Computed values

Formula; Space group; System; Method; Result; experiment
CdMg2S3(010) surface; Fdd2; thickness t = 12.1 Å; r2SCAN meta-GGA; computed smallest direct gap 3.212 eV; -
Ga3NP2(010) surface; Imm2; thickness t = 10.9 Å; HSEsol; computed smallest direct gap 1.096 eV; -
MgSnN2; Pna21; (100) surface, 5.9 Å film; r2SCAN meta-GGA; computed smallest direct gap 0.844 eV; bulk MgSnN2 (alloy, Fm-3m): band gap = 2.3 eV
PtSnS2Te2(110) surface; Imm2; thickness t = 10.8 Å; HSE06 hybrid DFT; computed smallest direct gap 0.749 eV; -
FrZnI3; Cmc21; (010) surface, 14.7 Å film; r2SCAN meta-GGA; computed smallest direct gap 3.663 eV; -
Al3InP3Sb(11-20) surface; R3m; thickness t = 8.1 Å; optPBE-vdW; computed smallest direct gap 1.387 eV; -
LiTaCoAl; F-43m; -; HSE06 hybrid DFT; "computed smallest direct gap 1.889 eV; hole mass (harmonic mean over directions) 0.423 m_e"; -
cadmium metagermanate; C2/c; -; N12-SX; computed smallest direct gap 3.571 eV; -
Li2CaAg2P2; R-3m; (10-11) surface, 7.3 Å film; r2SCAN meta-GGA; computed smallest direct gap 0.575 eV; -
Sr2OTe(110) surface; Cmcm; thickness t = 8.1 Å; DFT (PBEsol); computed smallest direct gap 2.059 eV; -
Th2S2SeH2; R-3m; free-standing 2D crystal, layer count 1; r2SCAN+D3(BJ); computed smallest direct gap 3.395 eV; -
YbMgGe; Pnma; (100) surface, 3.6 Å film; HISS; computed smallest direct gap 0.723 eV; -